Simulation summary

According to r²SCAN, Y substituting for Pd in L12 FePd3 (space group Pm-3m) (1 in 24) has a lattice constant a of 3.893 Å, a mean distance from the doped site to its 12 nearest neighbours of 2.837 Å and a change in volume per atom of 2.495 %.
At the r²SCAN level, Al3 Ir1 Ni1 Rh1 (space group P3m1, No. 156) shows a lattice constant a of 4.179 Å and a lattice constant c of 5.129 Å.
At the r²SCAN level, Ta-site Hf (Hf(Ta)) in Mo5 Ta4 (space group I4/mmm, No. 139) (1 in every 12 substituted) shows a lattice constant a of 9.682 Å, a lattice constant c of 3.205 Å, a mean distance from the doped site to its 14 nearest neighbours of 3.012 Å and a change in volume per atom of 0.556 %.
According to r²SCAN, Ba4La3YTe8 (space group R-3m) has a lattice constant a of 9.375 Å and a lattice constant c of 23.72 Å.
According to r²SCAN, Y5RuIn4 (space group P4/mmm) has a lattice constant a of 3.553 Å and a lattice constant c of 19.84 Å.
At the GGA-PBEsol level, Ce2 Mg1 Si2 (space group P4/mbm, No. 127) shows a lattice constant a of 7.213 Å and a lattice constant c of 4.269 Å.
As measured, YH2 (Fm-3m) has a = 5.205 Å. According to GGA-PBEsol, fcc yttrium(II) hydride (remark: doubtful) has a lattice constant a of 5.153 Å and a mean distance to the nearest neighbour of 2.231 Å.
According to r²SCAN, Sn-site Ga (Ga(Sn)) in Pt1 S2 Se2 Sn1 (space group C2, No. 5) (25% Ga-doped) has a lattice constant a of 8.356 Å, a lattice constant b of 8.423 Å, a lattice constant c of 5.021 Å, a mean distance from the doped site to its 6 nearest neighbours of 2.882 Å and a change in volume per atom of -3.256 %.
At the r²SCAN level, Sc-site Ti (Ti(Sc)) in scandium orthoaluminate perovskite (1 in every 8 substituted) shows a lattice constant a of 5.220 Å, a lattice constant b of 7.197 Å, a lattice constant c of 4.921 Å, a mean distance from the doped site to its 8 nearest neighbours of 2.241 Å and a change in volume per atom of -0.422 %.
At the r²SCAN level, Se-site Bi (Bi(Se)) in Au1 Se1 Tl1 (space group C2/m, No. 12) (1 in every 12 substituted) shows a lattice constant a of 10.71 Å, a lattice constant b of 6.781 Å, a lattice constant c of 5.615 Å, a mean distance from the doped site to its 2 nearest neighbours of 2.697 Å and a change in volume per atom of 0.485 %.
At the r²SCAN level, Hf-site Nb (Nb(Hf)) (site 2 of 2) in C5 Hf2 W1 Zr2 (space group R3m, No. 160) (1 in every 6 substituted) shows a lattice constant a of 3.248 Å, a lattice constant c of 39.84 Å, a mean distance from the doped site to its 6 nearest neighbours of 2.274 Å and a change in volume per atom of -0.517 %.
According to GGA-PBEsol, Ba1 Cu1 O5 Pr2 (space group P4/mbm, No. 127) has a lattice constant a of 6.577 Å and a lattice constant c of 5.811 Å.
According to r²SCAN, Ge-site As (As(Ge)) (site 1 of 3) in Ge4 La2 Mn1 Ni3 (space group P-4m2, No. 115) (1 in every 16 substituted) has a lattice constant a of 4.202 Å, a lattice constant c of 10.02 Å, a mean distance from the doped site to its 4 nearest neighbours of 2.387 Å and a change in volume per atom of 0.038 %.
According to r²SCAN, O-site Ge (Ge(O)) (3-fold site) in Ca1 Cu2 O3 (space group Pmmn, No. 59) (1 in every 24 substituted) has a lattice constant a of 4.472 Å, a lattice constant b of 9.642 Å, a lattice constant c of 3.584 Å, a mean distance from the doped site to its 3 nearest neighbours of 2.142 Å and a change in volume per atom of 5.955 %.
According to r²SCAN, a 2D sheet of H2 Li1 N1 has a lattice constant a of 3.390 Å, a lattice constant b of 4.749 Å and a height between the outermost atoms of 3.372 Å.
In experiments on MnB2 (P6/mmm), a = 3.009, c = 3.039 Å. According to GGA-PBEsol, manganese diboride (space group P6/mmm, No. 191) has a lattice constant a of 2.985 Å and a lattice constant c of 2.880 Å.
At the r²SCAN level, Fe1 K2 O6 Ti1 (space group P4mm, No. 99) shows a lattice constant a of 3.607 Å and a lattice constant c of 10.60 Å.
According to r²SCAN, Mg3Zn5O8 (space group R3m) has a lattice constant a of 3.224 Å and a lattice constant c of 62.98 Å.
At the r²SCAN level, Mg-site Cu (Cu(Mg)) in inverse spinel magnesium indate (space group Imma, No. 74) (1 in every 4 substituted) (remark: doubtful: the k-mesh, or the interpolation on it, may be too coarse) shows a lattice constant a of 6.227 Å, a lattice constant b of 6.363 Å, a lattice constant c of 8.859 Å, a mean distance from the doped site to its 6 nearest neighbours of 2.122 Å and a change in volume per atom of 0.013 %.
According to r²SCAN, B12 Ba1 Y1 (space group P4/mmm, No. 123) has a lattice constant a of 4.171 Å and a lattice constant c of 8.351 Å.
According to r²SCAN, Cr1 K1 Na2 O4 (space group I-42m, No. 121) has a lattice constant a of 5.737 Å and a lattice constant c of 7.155 Å.
At the r²SCAN level, W-site Ta (Ta(W)) (site 5 of 5) in Mo1 N6 W5 (space group P3m1, No. 156) (1 in every 20 substituted) shows a lattice constant a of 2.917 Å, a lattice constant c of 19.11 Å, a mean distance from the doped site to its 4 nearest neighbours of 2.078 Å and a change in volume per atom of 0.466 %.
According to r²SCAN, O-site N (N(O)) (site 1 of 3) in H2 O5 Sr3 V2 (space group Immm, No. 71) (10% N-doped) (remark: not the ground state) has a lattice constant a of 3.660 Å, a lattice constant b of 3.899 Å, a lattice constant c of 20.64 Å, a mean distance from the doped site to its 2 nearest neighbours of 1.875 Å and a change in volume per atom of -0.294 %.
According to rVV10, Ta-site Nb (Nb(Ta)) in Hf2 S4 Ta1 Te2 (space group P3m1, No. 156) (1 in every 4 substituted) has a lattice constant a of 3.676 Å, a lattice constant c of 18.74 Å, a mean distance from the doped site to its 3 nearest neighbours of 2.551 Å and a change in volume per atom of 0.091 %.